Simulation summary

| Formula | Symmetry | Case | Method | Remark | Result | experimental value |
|---|---|---|---|---|---|---|
| CuRhMg₂Ba₄ | P-6m2, hexagonal | neutral antisite Mg on the Cu sublattice, supercell size: 32 atoms, reference: pure elements | MACE-MPA-0 (machine-learned potential) | - | energy of formation 0.38 eV | - |
| Ni₂PtCo₃ | P3m1, trigonal | (11-20) surface plane, 3.8 Å thin film | GGA-PBEsol | - | DOS near EF (about ±0.2 eV) 1.400 states/eV per atom; spin polarisation near the Fermi level -68.08 %; max. atomic spin moment ms 2.013 μB | - |
| Pd₃Mo₂ | I4/mmm, tetragonal | - | LDA | doubtful: it includes the strain energy of another functional's geometry | E_f -0.07 eV per atom | - |
| ZrCo₂Si₂ | I4/mmm, tetragonal | - | PET-OMat-S (machine-learned potential) | - | cell volume per atom 13.6 Å3/atom | - |
| La4YSe5 | I4/mmm | Te substituting for Se (next to 6 La), 1 in 25 | GGA-PBEsol | - | substitution energy E_sub 1.12 eV | - |
| Ga₄Al₂Co₅ | Imm2, orthorhombic | - | GGA-PBEsol | - | DOS near EF (about ±0.4 eV) 0.506 states/eV per atom; energy relative to the composition-weighted average of Co₅Ga₆ and Co₅Al₆ in their Immm forms -8.405 meV atom⁻¹ | - |
| Pt₅Co | P-62m, hexagonal | Al substituting for Pt (next to 2 Co and 10 Pt), 1-in-30 replacement | r²SCAN | doubtful | total spin moment ms of the cell 24 μB | - |
| Cd₄S₃Se | P-4m2, tetragonal | Bi substituting for Cd (next to 2 S and 2 Se), 1-in-16 replacement | r²SCAN | - | unit-cell parameter a 4.216 angstrom; length of lattice vector c 12.04 angstrom; mean distance between the dopant and its 4 nearest neighbours 2.828 angstrom; relative change in volume per atom 2.039 % | - |
| Al₂Cu₂SeTe₃ | C2, monoclinic | - | GAM | - | E_f -0.04 eV per atom | - |
| Ga₆P₅As | P31m, trigonal | S substituting for P (site 2 of 2), 1-in-15 replacement | N12 | - | calculated largest eigenvalue gap in the neighborhood of the Fermi level 1.221 eV; calculated HOMO-LUMO gap 0.000 eV | - |
| Ir₂TaZr | P4/mmm, tetragonal | - | r²SCAN+SOC | - | DOS near EF (about ±0.4 eV) 0.684 states/eV per atom | - |
| CuScSrTe₃ | Cmcm, orthorhombic | - | GGA-PBEsol | - | E_f -1.12 eV per atom | - |
| FeRuCaSi₂ | I-4m2, tetragonal | neutral vacant Ru site, 25 atoms/cell | GGA-PBEsol | - | spin polarisation near the Fermi level -20.91 %; total spin moment ms of the cell 2.559 μB; max. atomic spin moment ms 0.566 μB | - |
| Ga₂InP₂Sb | Cm, monoclinic | - | sX-LDA | - | calculated lowest direct bandgap 0.750 eV | - |
| ZnBeSe₂ | Pmc2₁, orthorhombic | (010) surface plane, 19.8 Å thin film | GGA-PBEsol | - | surface energy γ 0.45 J/m² | - |
| Cd3Zn4Se7 | R3 | neutral Cd vacancy, 42-atom cell, from the pure elements | r²SCAN+D3(BJ)+SOC | doubtful: it includes the strain energy of another functional's geometry | energy of formation 3.66 eV | - |
| Al₅AuPtSr | Imm2, orthorhombic | (100) surface plane, 8.2 Å thin film | PET-OMAD-S (machine-learned potential) | - | surface energy γ 1.11 J/m² | - |
| CrB₄ | Immm, orthorhombic | - | GGA-PBEsol | - | cell volume per atom 7.3 Å3/atom | volume = 7.45 Å³/atom (diffraction) |
| Pt2AgTe3 | P-3m1 | (0001) surface, 15.5 Å film | HSE | doubtful | calculated Eg 0.25 eV | - |
| Ga2Al2As3Sb | P3m1 | neutral Sb-on-As antisite (next to 1 Al and 3 Ga), 32-atom cell | HSE | - | calculated largest eigenvalue gap in the neighborhood of the Fermi level 0.821 eV; calculated HOMO-LUMO gap 0.821 eV | - |
| In₂Au₆Pd | C2/m, monoclinic | (010) surface plane, 4.1 Å thin film | HSEsol | doubtful: it includes the strain energy of another functional's geometry | surface energy γ 1.13 J/m² | - |
| Hg₂Cd₂SSe₃ | P3m1, trigonal | (11-20) surface plane, 4.3 Å thin film | r²SCAN | - | electron affinity 3.87 eV | - |
| Al5PAsSb3 | Imm2 | (010) surface, 6.3 Å film | r²SCAN+D3(BJ)+SOC | doubtful: it includes the strain energy of another functional's geometry | surface energy γ 0.88 J/m² | - |
| Rh₉IrTi₂ | P4/mmm, tetragonal | neutral vacant Rh site (site 4 of 4), supercell size: 48 atoms, reference: pure elements | HSE | doubtful: it includes the strain energy of another functional's geometry | energy of formation 2.84 eV | - |
| HfBa₂S₄ | P2₁/m, monoclinic | As substituting for S (site 1 of 3), 1-in-16 replacement | r²SCAN+D3(BJ)-ATM | - | total spin moment ms of the cell 1 μB; max. atomic spin moment ms 0.438 μB | - |
| InGa2Sb3 | C2221 | (010) surface, 9.4 Å film | GGA-PBEsol | doubtful: the cells may differ in a second way, such as a distortion that only some of them made, so their differences needn't come from the stated change | surface energy γ 0.36 J/m² | - |
| VZr₂Hf₃N₆ | P4mm, tetragonal | neutral vacant Hf site (site 3 of 3), 48 atoms/cell | r²SCAN | not the ground state | average outward displacement of the defect's nearest neighbors 0.094 angstrom; largest displacement magnitude among host-lattice atoms 0.164 angstrom | - |
| CoMoVTi | F-43m, cubic | - | GGA-PBEsol | - | bulk modulus B 216 GPa | - |
| V2CoRu | P4/mmm | - | r²SCAN | - | DOS near EF (about ±0.4 eV) 0.792 states/eV per atom; spin polarisation near the Fermi level 56.53 %; max. atomic spin moment ms 1.544 μB | - |
| FeZr₃ | Cmcm, orthorhombic | - | r²SCAN | - | cell volume per atom 19.9 Å3/atom | volume = 20.09 Å³/atom (diffraction) |
| TiHfN₂ | R3m, rhombohedral | neutral vacant N site (next to 3 Hf and 1 Ti), 28 atoms/cell | r²SCAN | - | average outward displacement of the defect's nearest neighbors 0.065 angstrom; largest displacement magnitude among host-lattice atoms 0.144 angstrom | - |
| NiLaSiN | P4/nmm, tetragonal | (100) surface plane, 5.7 Å thin film | HSE | - | DOS near EF (about ±0.2 eV) 0.309 states/eV per atom | - |